DFT results

We ran LAK on Sc3PbSe4 [Pm-3m] and found that its density of states N(E) averaged over approximately EF ± 0.4 eV is 0.572 states/eV per atom. We ran DFT-PBEsol on GaB2N2P [I-4m2] (+2.4% equibiaxial strain in (001)) and found that its strain perpendicular to the (001) plane is -1.586 %. We ran HSE06@PBE on ordered GaP0.75As0.25 [P-4m2] and found that its calculated E_gap is 2.04 eV. Experiment gives GaP0.75As0.25 (alloy, F-43m) a band gap of 2.12 eV (300 K, indirect, single-crystal epitaxial film, optical measurement). We ran DFT-PBEsol on TaNbMoP3 [P3m1] and found that its ρλ figure of merit for basal-plane transport is 16.42 10⁻¹⁶ Ω m², its ρ0λ along c is 21.73 10⁻¹⁶ Ω m², its Hill-averaged Poisson ratio is 0.243, its polycrystalline longitudinal elastic wave velocity vl is 6.808 km/s, its transverse acoustic velocity vT in polycrystalline form is 3.967 km/s and its θD from elastic constants is 530.8 K. We ran DFT (LDA) on Heusler TiCu2Al and found that its density of states N(E) averaged over approximately EF ± 0.2 eV is 0.418 states/eV per atom, its Fermi-surface average of vF is 4.972 10⁵ m/s, its Voigt–Reuss–Hill shear modulus is 67.55 GPa, its VRH-averaged elastic modulus E is 178.2 GPa, its elastic modulus C11 is 204.0 GPa and its elastic modulus C12 is 143.9 GPa. When B1 potassium fluoride (+3% equibiaxial strain in (001)) is calculated with DFT-PBEsol, the mean atomic volume is 19.6 Å³/atom. As measured, unstrained KF (Fm-3m) has a volume of 19.11 Å³/atom (diffraction). When RuIr3 [Pm-3m] is calculated with DFT (LDA), the density of states N(E) averaged over approximately EF ± 0.4 eV is 0.923 states/eV per atom. We ran DFT-r2SCAN on 3C-silicon carbide [F-43m] (-2.4% [110] uniaxial strain) and found that its hole eff. mass (directional harmonic avg.) is 0.491 m0, its energy relative to the unstrained structure is 9.435 meV per atom and its uniaxial stress σ (positive in tension) is -12.42 GPa. Experiment gives unstrained SiC (3C, F-43m) a hole mass of 0.45 m_e. We ran DFT-PBEsol on Hf2TaC2N [P-3m1] and found that its formation energy per atom is -1.25 eV per atom. We ran DFT-PBEsol on Ca2MoWO8 [I-4] (remark: doubtful) and found that its effective mass of electrons is 3.94 m0. We ran AM05 on RhAgCu2 [P4/mmm] and found that its density of states N(E) averaged over approximately EF ± 0.2 eV is 0.607 states/eV per atom and its Fermi-surface average of vF is 4.527 10⁵ m/s. When SrWSe4 [I41/a] is calculated with r2SCAN+rVV10, the calculated lowest direct bandgap is 0.852 eV. We ran DFT-PBEsol on Si2N2O (disilicon dinitride oxide) [Cmc21] (+3% [010] uniaxial strain) and found that its distance from Si to its farthest first-shell neighbor is 1.746 angstrom and its average strain perpendicular to the loading direction is -0.544 %. When NiAs2 (nickel diarsenide) [Pa-3] (in the unit cell of PtAs2) is calculated with DFT-PBE, the density of states N(E) averaged over approximately EF ± 0.4 eV is 0.394 states/eV per atom. We ran DFT-r2SCAN on TaInS2 [P-6m2] and found that its formation energy per atom is -1.03 eV per atom. When TaNb3 [P4/mmm] is calculated with DFT-PBE, the density of states N(E) averaged over approximately EF ± 0.2 eV is 1.475 states/eV per atom and the Fermi-surface average of vF is 4.846 10⁵ m/s. When wurtzite indium phosphide is calculated with DFT-PBEsol, the ρ is 4.770 g cm⁻³, the mean NN distance is 2.543 angstrom, the a-axis lattice constant is 4.149 angstrom, the lattice parameter c is 6.810 angstrom and the In-site bond length averaged over the 4 nearest neighbours is 2.545 angstrom. Experiment gives InP (P63mc) a = 4.142, c = 6.801 Å (nanostructure, X-ray diffraction). Experiment gives InP (cubic, F-43m) a density of 4.79 g/cm³. When In2Cu [P-3m1] is calculated with DFT-r2SCAN, the ρ is 7.899 g cm⁻³, the mean NN distance is 2.712 angstrom, the a-axis lattice constant is 3.337 angstrom, the lattice parameter c is 6.391 angstrom and the In-site bond length averaged over the 12 nearest neighbours is 3.150 angstrom. When AgCuAl [F-43m] is calculated with PET-OMAD-S (machine-learned potential), the mean atomic volume is 16.5 Å³/atom. We ran PET-OMAD-S (machine-learned potential) on antifluorite Mg2Ge [Fm-3m] and found that its Voigt–Reuss–Hill shear modulus is 35.30 GPa, its VRH-averaged elastic modulus E is 85.25 GPa, its elastic modulus C11 is 95.55 GPa, its elastic modulus C12 is 25.04 GPa, its elastic modulus C44 is 35.34 GPa and its Hill-averaged Poisson ratio is 0.207. When it is measured, the shear modulus is 46.9 GPa (single crystal, isotropic average of measured single-crystal elastic constants), the C11 is 117.9 GPa, the C12 is 23 GPa (sound velocities) and the C44 is 47 GPa (single crystal, 298 K, adiabatic). When rock-salt magnesium selenide (at 4.5 GPa) is calculated with DFT-r2SCAN, the mean atomic volume is 19.2 Å³/atom. When CsHgBr3 [Pm-3m] is calculated with DFT-PBEsol (remark: doubtful), the density of states N(E) averaged over approximately EF ± 0.2 eV is 0.155 states/eV per atom. We ran MACE-MPA-0 (machine-learned potential) on β-lead dioxide (at 3 GPa) and found that its mean atomic volume is 14.5 Å³/atom. Experimentally, PbO2 (P42/mnm) at ambient pressure has a volume of 13.87 Å³/atom (diffraction). We ran DFT-r2SCAN on RbO3Br [R3m] (+1% biaxial strain in the (0001) plane) and found that its mean atomic volume is 18.1 Å³/atom.